Compound  Symmetry  System  Method  Mean atomic volume [Å³/atom]  experiment
tetragonal PbSrHf2O6  P4/mmm, tetragonal  under an applied pressure of 3 GPa  PET-OMat-S (machine-learned potential)  14.0  -
MgZnSnSe4  Aem2  -  PBEsol  26.4  -
osbornite (titanium nitride)  -  -2.4% uniaxial strain parallel to [111]  MEAM (force field)  9.4  unstrained TiN (Fm-3m): volume = 9.49 Å³/atom (diffraction)
hexagonal Li2AuAgSn2  P-6m2, hexagonal  biaxially strained by -1% in the (0001) plane  LDA  18.1  -
Li2PNO2  Cmc21  +3% biaxial strain in the (010) plane  PBEsol  10.0  -
Sn2Si2CGe3  Amm2  +1% uniaxial strain along [010]  GFN1-xTB (tight binding)  21.6  -
Ru3Co2Cu  Pm  -1% uniaxial strain along [010]  PBE  12.6  -
orthorhombic In2Ga2AlN5  C222_1, orthorhombic  +0.5% uniaxial strain parallel to [010]  CHGNet 0.3.0+D3(BJ) (machine-learned potential)  12.8  -
SbB7N8  Imm2  -  GFN1-xTB (tight binding)  10.5  -
rhombohedral potassium lutetium sulfide  R-3m, rhombohedral  -  PBEsol  23.9  volume = 24.61 Å³/atom (301 K, diffraction)
TaNbO5  Pmc21  -2.25% biaxial strain in the (001) plane  PBEsol  16.5  -
orthorhombic zinc metasilicate  Imm2, orthorhombic  -1.2% uniaxial strain parallel to [100]  rigid-ion Morse (force field)  9.0  unstrained ZnSiO3 (C2/c): volume = 11.05 Å³/atom (diffraction)
rhombohedral Pb2NCl  R-3m, rhombohedral  under an applied pressure of 1 GPa  r2SCAN  22.0  -
wurtzite zinc oxide  P6_3mc, hexagonal  -  PBEsol  11.8  volume = 11.90 Å³/atom (293 K, diffraction)
rhombohedral Sc2AlGaO6  R-3, rhombohedral  under an applied pressure of 15 GPa  PBE  9.6  -
InS  P63/mmc  at 1.5 GPa  LDA  25.1  InS (Pnnm) at ambient pressure: volume = 23.29 Å³/atom (diffraction)
W3MoSe8  Imm2  -1% biaxial strain in the (001) plane  PBE+D3(BJ)  19.5  -
KGeAsCl2  P-6m2  at 4.5 GPa  PBE  26.5  -
γ-Si3N4  Fd-3m  -  GFN1-xTB (tight binding)  9.0  Si3N4 (P63/m): volume = 10.42 Å³/atom (diffraction)
trigonal MgZn5S3Se3  P3m1, trigonal  -  PBEsol  21.4  -
cubic Ti3Sn  Pm-3m, cubic  -  PBE  18.1  -
SrC2-II  C2/c  -  LDA  18.0  volume = 19.25 Å³/atom (diffraction)
trigonal Ge2SeCTe5  P3m1, trigonal  -  rev-vdW-DF2  25.2  -
tetragonal Ta4AsBr  P4mm, tetragonal  -  vdW-DF-cx  19.4  -
CdHgSeTe  R3m  -  PBEsol  31.4  -
B1 barium telluride  -  -  MS2  43.5  volume = 42.62 Å³/atom (diffraction)
hexagonal CrFeB4  P-6m2, hexagonal  +2% uniaxial strain parallel to [1-100]  PET-OMat-S (machine-learned potential)  7.9  -
monoclinic HfWO5  Pm, monoclinic  biaxially strained by -1% in the (010) plane  PBEsol  13.3  -
tetragonal ordered In0.5Al0.5Sb  P-4m2, tetragonal  +0.8% uniaxial strain parallel to [001]  r2SCAN  32.3  -
rock-salt InN  Fm-3m  -  LAK  13.0  InN (P63mc): volume = 15.39 Å³/atom (diffraction)
CaMgAsI  Pmm2  +1% biaxial strain in the (001) plane  PBEsol  36.0  -
trigonal InGaSeS  P3m1, trigonal  under an applied pressure of 1 GPa  PET-OMat-S+D3(BJ) (machine-learned potential)  24.6  -